cubic KMnF₃ by vdW-DF2 -> isotropic modulus of rigidity 26.9 GPa, E_iso 70.3 GPa, polycrystalline Poisson's ratio ν 0.308, second-order elastic constant C11 104 GPa, second-order elastic constant C12 39.6 GPa, second-order elastic constant C13 39.6 GPa [measured: shear modulus 30.96 GPa (perovskite, single crystal, 298 K, Hill average of single-crystal constants, ultrasonic pulse), Poisson's ratio 0.294 (cubic perovskite, 298 K, Hill average of single-crystal elastic constants, ultrasonic pulse), C11 114.6 GPa (cubic, single crystal, Brillouin scattering), C12 40.5 GPa (perovskite, single crystal, 298 K, Brillouin light scattering)]
antifluorite Mg₂Pb by B3LYP -> θ_Debye 261 K [measured: Debye temperature 244 K]
CaZn₂N₂ in #164, with r2SCAN cell and atomic positions by CAM-B3LYP -> calculated minimum direct band gap 4.79 eV [measured: band gap 1.9 eV (crystalline CaZn2N2, powder, 300 K, optical absorption)]
Ba₂YCu₄O₈ (Y124) by HSE06+D3, Reuss's bound, as under hydrostatic pressure -> bulk modulus B_0 118 GPa [measured: bulk modulus 106 GPa (Birch equation fit to low-pressure data, with B'=39, neutron diffraction under pressure)]
full-Heusler LiPd₂Ge by LAK -> cell volume per atom 15 Å³ per atom
BaFe₁₂O₁₉ in #194 by DFT-LDA -> cell volume per atom 9 Å³ per atom [measured: volume 10.55 Å³/atom (diffraction)]
KAl₃(SO₄)₂(OH)₆ in #166 by DFT (PBEsol) -> second-order elastic constant C33 71.1 GPa, second-order elastic constant C44 42.8 GPa, second-order elastic constant C66 68.8 GPa
ZrB12 in Fm-3m by BLYP -> formation energy -0.2 eV per atom
rock-salt RbCl by rVV10 -> isotropic modulus of rigidity 8.83 GPa, E_iso 23.0 GPa, polycrystalline Poisson's ratio ν 0.300, second-order elastic constant C11 47.8 GPa, second-order elastic constant C12 4.8 GPa, second-order elastic constant C13 4.8 GPa [measured: shear modulus 7.8 GPa, Young's modulus 19 GPa (polycrystal, 298 K), Poisson's ratio 0.297 (rock salt, 295 K, Hill average from single-crystal stiffnesses, ultrasonic pulse), C11 36.4 GPa (295 K), C12 6.1 GPa (rock salt, single crystal)]
rock-salt AgCl by revTPSS -> second-order elastic constant C33 71.1 GPa, second-order elastic constant C44 2.3 GPa, second-order elastic constant C66 2.3 GPa [measured: C44 6.3 GPa (NaCl type, single crystal, 298 K)]
BiTaO4 in Pnna by DFT (PBE) -> formation energy -2.2 eV per atom
CaC₂ in #139 by r2SCAN+rVV10 -> length of lattice vector a 3.845 Å, c lattice constant 6.381 Å [measured: a = 3.87, c = 6.37 Å (C11 tetragonal)]
TlSe-type TlS by DFT-LDA -> cell volume per atom 24 Å³ per atom [measured: volume 25.76 Å³/atom (diffraction)]
InBr₃ in #12 by HSE06 hybrid DFT -> calculated minimum direct band gap 4.04 eV
UB4 in P4/mbm by r2SCAN-L -> length of lattice vector a 7.031 Å, c lattice constant 3.963 Å [measured: a = 7.08, c = 3.978 Å (diffraction)]
pyrite-type MnSe₂ by revPBE (remark: in its own antiferromagnetic order) -> net spin moment 0.0 Bohr magnetons per atom [measured: MnSe2 (P-3m1): saturation moment per atom 1.3 μB (monolayer, film, approximate, MBE-grown on GaSe-seeded GaAs)]
alpha-Zr in P63/mmc by LAK -> bulk modulus B_0 92 GPa [measured: bulk modulus 94.5 GPa (adiabatic, ultrasonics)]
zinc-blende GaAs by DFT (PBEsol) -> formation energy -0.3 eV per atom [measured: formation enthalpy -71 kJ/mol (298 K)]
wurtzite BeO in P63mc by vdW-DF3-opt2 -> isotropic modulus of rigidity 158 GPa, E_iso 382 GPa, polycrystalline Poisson's ratio ν 0.206, second-order elastic constant C11 442 GPa, second-order elastic constant C12 121 GPa, second-order elastic constant C13 84.6 GPa [measured: shear modulus 161.8 GPa (polycrystal, 298 K), Young's modulus 300 GPa (ceramic of density 2.80), Poisson's ratio 0.26 (ceramic, 99.5% BeO), C11 460.6 GPa (bromellite, single crystal), C12 126.5 GPa (wurtzite, 298 K, ultrasonic), C13 88.4 GPa (bromellite, single crystal)]
BIBO (BiB₃O₆) by rev-vdW-DF2 -> formation energy -2.3 eV per atom
γ'-MoC in P63/mmc by PBE+D3 -> second-order elastic constant C33 489 GPa, second-order elastic constant C44 190 GPa, second-order elastic constant C66 177 GPa
chalcopyrite ZnSnP2 in I-42d by r2SCAN+D3 -> ε_s 13 [measured: static permittivity 10 (chalcopyrite, 300 K)]
zircon-type YAsO₄ by PBE0 -> calculated minimum direct band gap 6.94 eV
La2Zr2O7 in Fd-3m by MS2 -> second-order elastic constant C33 279 GPa, second-order elastic constant C44 91.5 GPa, second-order elastic constant C66 91.5 GPa
LiEuPSe₄ in #40 by RPBE (remark: it relaxed far from the starting structure) -> formation energy -0.9 eV per atom
orthorhombic GeS in #62, geometry optimized at the r²SCAN+rVV10 level by DD-RSH-CAM with spin-orbit coupling -> calculated minimum direct band gap 1.70 eV [measured: smallest direct gap 1.6 eV (single crystal, room-temperature absorption)]
pyrite-type RhSe₂ by optB86b-vdW -> length of lattice vector a 6.054 Å [measured: a = 6.002 Å (pyrite, 66.7 at.% Se, X-ray powder diffraction)]
hedenbergite (CaFeSi₂O₆) by optB88-vdW -> bulk modulus B_0 122 GPa [measured: bulk modulus 117 GPa (hedenbergite, single crystal, 298 K, X-ray diffraction)]
ZnMoO₄ in #2 by r2SCAN+D3 (remark: D3 may have made this false) -> length of lattice vector a 6.927 Å, length of lattice vector b 8.315 Å, c lattice constant 9.623 Å, unit-cell parameter α 96.50 °, lattice parameter β 107.08 °, angle between the a and b axes 101.57 °
thiospinel ZnCr₂S₄ by r2SCAN, harmonic (remark: with Born charges and ε∞ in PBEsol+U) -> highest Γ phonon frequency (with NAC) 386 1/cm
Cr₂GeC MAX phase by revPBE -> Cr spin moment 0.89 μ_B
Heusler Rh2MnSn in Fm-3m by LAK -> net spin moment 1.3 Bohr magnetons per atom [measured: saturation moment per atom 0.775 μB (Heusler, 5 K)]